{"formula": "Y2InGaO6", "sg": "P-6m2, No. 187", "case": "2 GPa", "xc": "PBEsol", "volume per atom [Å³/atom]": 13.0}
{"formula": "Al3BN4", "sg": "P-43m, No. 215", "case": "biaxial ε_∥ = +1.2%, (001) plane", "xc": "PBEsol", "volume per atom [Å³/atom]": 9.3}
{"formula": "half-Heusler LuPtSb", "sg": "F-43m", "xc": "optB88-vdW", "volume per atom [Å³/atom]": 23.6}
{"formula": "Ge", "sg": "I4/mmm", "case": "started as Immm", "xc": "GFN1-xTB (tight binding)", "volume per atom [Å³/atom]": 18.4, "lab value": "Ge (Fd-3m): volume 22.64 Å³/atom (298 K, diffraction)"}
{"formula": "PbHfO3", "sg": "P4mm, No. 99", "case": "-1.6% uniaxial deformation along [001]", "xc": "PBEsol", "volume per atom [Å³/atom]": 13.9, "lab value": "unstrained PbHfO3 (Pbam): volume 14.10 Å³/atom (100 K, diffraction)"}
{"formula": "hexagonal La2O2S", "xc": "optB88-vdW", "volume per atom [Å³/atom]": 20.0, "lab value": "volume 19.70 Å³/atom (diffraction)"}
{"formula": "Zn3PbTe4", "sg": "P6_3mc, No. 186", "xc": "MACE-MPA-0 (machine-learned potential)", "volume per atom [Å³/atom]": 34.2}
{"formula": "rock-salt AlAs", "sg": "Fm-3m, No. 225", "xc": "PBE", "volume per atom [Å³/atom]": 18.7, "lab value": "AlAs (F-43m): volume 22.67 Å³/atom (diffraction)"}
{"formula": "CaMgFeH6", "sg": "F-43m, No. 216", "case": "biaxial ε_∥ = -1.5%, (110) plane", "xc": "SevenNet-0 (machine-learned potential)", "volume per atom [Å³/atom]": 8.5}
{"formula": "HfTiSi2C4", "sg": "P3m1", "case": "+3% biaxial strain in the (0001) plane", "xc": "PET-OMAD-S (machine-learned potential)", "volume per atom [Å³/atom]": 12.8}
{"formula": "hexagonal close-packed Sn", "xc": "PBE+D2", "volume per atom [Å³/atom]": 29.0, "lab value": "Sn (I41/amd): volume 27.06 Å³/atom (298 K, diffraction)"}
{"formula": "sodalite-type Ca4Al6O13", "case": "biaxial ε_∥ = -1%, (001) plane", "xc": "rigid-ion Morse (force field)", "volume per atom [Å³/atom]": 14.5, "lab value": "unstrained Ca4Al6O13 (I-43m): volume 15.12 Å³/atom (diffraction)"}
{"formula": "InAgP2O6", "sg": "C2", "xc": "PBE+D3", "volume per atom [Å³/atom]": 12.8}
{"formula": "In2SeS", "sg": "R3m", "xc": "SevenNet-0+D3(BJ) (machine-learned potential)", "volume per atom [Å³/atom]": 27.7}
{"formula": "Na2SO", "sg": "P31m, No. 157", "xc": "MACE-MPA-0 (machine-learned potential)", "volume per atom [Å³/atom]": 17.9}
{"formula": "NbO2", "sg": "I4_1/amd, No. 141", "case": "biaxial ε_∥ = -0.5%, (110) plane", "xc": "PBEsol", "volume per atom [Å³/atom]": 11.6, "lab value": "unstrained NbO2 (I41/a): volume 11.72 Å³/atom (diffraction)"}